DFT results

With revTPSS, we obtain for NaRa2ReO6 in #225 a mean atomic volume of 15.0 A^3/atom.

With CHGNet 0.3.0 (machine-learned potential), we obtain for V5MnFe4 in #123 a mean atomic volume of 12.0 A^3/atom.

With DFT (r2SCAN), we obtain for Ca3Au2Zn2Sb4 in P-3m1 (-2.4% biaxial strain in the (0001) plane) a mean atomic volume of 25.1 A^3/atom.

With HSE12s, we obtain for TaMo3Ni2Co2 in #42 a mean atomic volume of 12.9 A^3/atom.

Calculations on enargite-type copper selenophosphate (-2% biaxial strain parallel to (001)) with PET-OMat-S (machine-learned potential) yield a mean atomic volume of 20.4 A^3/atom. In the lab, unstrained Cu3PSe4 (Pmn21) shows a volume of 20.45 Å³/atom (diffraction).

Calculations on HfZrSe10 in #38 (-1.2% biaxial strain parallel to (001)) with rVV10 yield a mean atomic volume of 26.5 A^3/atom.

Calculations on Mo5Al2C2N in #166 with DFT (r2SCAN) yield a mean atomic volume of 12.7 A^3/atom.

With SCAN, we obtain for SrPdO3 in #194 a mean atomic volume of 13.5 A^3/atom.

Calculations on Rb2LaYTe4 in P2/m with SevenNet-0 (machine-learned potential) yield a mean atomic volume of 40.0 A^3/atom.

With DFT (LDA), we obtain for Na3Al3Ga2N6 in #174 a mean atomic volume of 11.9 A^3/atom.

Calculations on Pb2La2ZnW2O12 in #148 with CHGNet 0.3.0 (machine-learned potential) yield a mean atomic volume of 13.8 A^3/atom.

Calculations on In2Al5P6As in #160 with PET-OMAD-S (machine-learned potential) yield a mean atomic volume of 22.1 A^3/atom.

Calculations on In3Al2Sb2As3 in #44 with DFT (r2SCAN) yield a mean atomic volume of 28.6 A^3/atom.

With DFT (r2SCAN), we obtain for Cu2In2Te3S in #5 a mean atomic volume of 27.8 A^3/atom.

With rVV10, we obtain for C26H28N4O2 in #14 (pressurized to 1 GPa) a mean atomic volume of 8.3 A^3/atom. When C26H28N4O2 (P21/c) at ambient pressure is measured, the volume is 9.32 Å³/atom (243 K, diffraction).

Calculations on CdHgBe2S4 in #121 with DFT (r2SCAN) yield a mean atomic volume of 19.5 A^3/atom.

Calculations on Nb2Ti4Ta3 in #164 with DFT-PBEsol yield a mean atomic volume of 17.0 A^3/atom.

With vdW-DF3-opt2, we obtain for rock-salt LaN in Fm-3m a mean atomic volume of 18.3 A^3/atom. Experiment gives it a volume of 18.62 Å³/atom (diffraction).

With PET-MAD-S 1.6+D3(BJ) (machine-learned potential), we obtain for C14H4Br6N4 in P-1 a mean atomic volume of 15.1 A^3/atom.

With r2SCAN+D3(BJ), we obtain for VW3Se8 in #25 (-0.5% biaxial strain parallel to (010)) a mean atomic volume of 20.2 A^3/atom.

Calculations on 2H-barium nickelate in #194 (+2% biaxial strain parallel to (0001)) with MACE-MPA-0 (machine-learned potential) yield a mean atomic volume of 14.1 A^3/atom. In the lab, unstrained BaNiO3 (P63/mmc) shows a volume of 13.20 Å³/atom (diffraction).

Calculations on Tl2TaSBr5 in #107 with hybrid DFT (HSE06) yield a mean atomic volume of 32.2 A^3/atom.

With DFT-PBEsol, we obtain for Ti4WCu3 in #123 (-1.5% biaxial strain parallel to (100)) a mean atomic volume of 14.4 A^3/atom.

With r2SCAN+rVV10, we obtain for Nb3Ni2Si3Ge in #8 a mean atomic volume of 14.1 A^3/atom.

With PET-OMat-S (machine-learned potential), we obtain for LiHf2Cl6 in #162 (pressurized to 0.5 GPa) a mean atomic volume of 21.7 A^3/atom.

With DFT (r2SCAN), we obtain for Ba3CaSe4 in P4/mmm a mean atomic volume of 34.4 A^3/atom.

Calculations on La2SnBr2 in #166 with HSE06+D3 yield a mean atomic volume of 36.3 A^3/atom.

With DFT-PBEsol, we obtain for Cr3Ge in #194 a mean atomic volume of 11.8 A^3/atom.

Calculations on C5H12Cl2N2Pd in #19 (pressurized to 1.5 GPa) with rVV10 yield a mean atomic volume of 9.1 A^3/atom. In experiments on C5H12Cl2N2Pd (P212121) at ambient pressure, the volume is 10.13 Å³/atom (150 K, diffraction).

Calculations on Rb2PbS2 in #72 with DFT-PBEsol yield a mean atomic volume of 35.2 A^3/atom.

With DFT (r2SCAN), we obtain for ScAgSn2Se4 in #1 a mean atomic volume of 24.8 A^3/atom.

With PET-MAD-S 1.6 (machine-learned potential), we obtain for SrPbZnSb2 in #36 a mean atomic volume of 30.6 A^3/atom.